Pb₂ZnF₆ (No. 139) was studied in DFT-PBE, where its formation energy equals -2.30 eV per atom.
CaSrHfSnO₆ (No. 47) was studied in DFT-PBE, where its formation energy equals -2.68 eV per atom.
Within PBE+D3(BJ), HfPtS₂Se₂ (No. 156) is found to have a formation energy of -0.94 eV per atom.
AuAlOSe (No. 25) was studied in DFT (LDA) (remark: doubtful: it includes the strain energy of another functional's geometry), where its formation energy equals -0.95 eV per atom.
Within PBE+U, GdCo3Ga9 (R32) is found to have a formation energy of -0.36 eV per atom.
Within DFT-PBEsol, Fe₂Co₅Ni (No. 123) is found to have a formation energy of 0.03 eV per atom.
Pb₃Sn₂O₇ (No. 139) was studied in LAK (remark: doubtful: it includes the strain energy of another functional's geometry), where its formation energy equals -1.64 eV per atom.
ordered Mn₃Si₀.₅Sn₀.₅C (No. 123) was studied in rSCAN (remark: doubtful: it includes the strain energy of another functional's geometry), where its formation energy equals 0.07 eV per atom.
Within DFT-r2SCAN, ordered Ba₀.₅Sr₀.₅ZrO₃ (No. 38) is found to have a formation energy of -3.57 eV per atom.
Within PET-MAD-S 1.6+D3(BJ) (machine-learned potential), ordered Ta₀.₅Nb₀.₅Bi (No. 44) is found to have a formation energy of 0.32 eV per atom.
In experiments on CuTe (Pmmn), the formation enthalpy is -23.5 kJ/mol (give or take 0.016, at 298 K, from the electromotive force of cells). orthorhombic CuTe was studied in PBE+D3(BJ), where its formation energy equals -0.02 eV per atom.
Within rVV10, ordered SnGeTe₂.₂₅S₀.₇₅ (No. 1) is found to have a formation energy of -0.19 eV per atom.
B₆Sb (No. 166) was studied in PET-MAD-S 1.6+D3(BJ) (machine-learned potential), where its formation energy equals -0.03 eV per atom.
Within DFT (LDA), TiSiSe₂ (No. 25) is found to have a formation energy of -0.49 eV per atom.
Within PBE+D3(BJ), CuInBr₄ (No. 156) is found to have a formation energy of -0.61 eV per atom.
Pr8MnFe3 (P63mc) was studied in DFT-PBE, where its formation energy equals 0.29 eV per atom.
Within DFT-PBEsol, Au₃InBi₄ (No. 164) is found to have a formation energy of -0.02 eV per atom.
ordered CdS₀.₇₅Te₀.₂₅ (No. 156) was studied in DFT-PBEsol, where its formation energy equals -0.52 eV per atom.
GeSi5N8 (R-3m) was studied in DFT-r2SCAN, where its formation energy equals -0.91 eV per atom.
ordered Cr₅InSn₀.₅Ge₁.₅ (No. 42) was studied in DFT-PBE, where its formation energy equals 0.27 eV per atom.
Within rSCAN, W₂MoO₉ (No. 65) (remark: doubtful: it includes the strain energy of another functional's geometry) is found to have a formation energy of -2.20 eV per atom.
Within AM05, RuCo (No. 6) (remark: doubtful: it includes the strain energy of another functional's geometry) is found to have a formation energy of 0.17 eV per atom.
Ru₂PtNiSi₄ (No. 6) was studied in PET-OMat-S (machine-learned potential), where its formation energy equals -0.58 eV per atom.
Within PET-MAD-S 1.6 (machine-learned potential), TiWCP (No. 187) is found to have a formation energy of -0.70 eV per atom.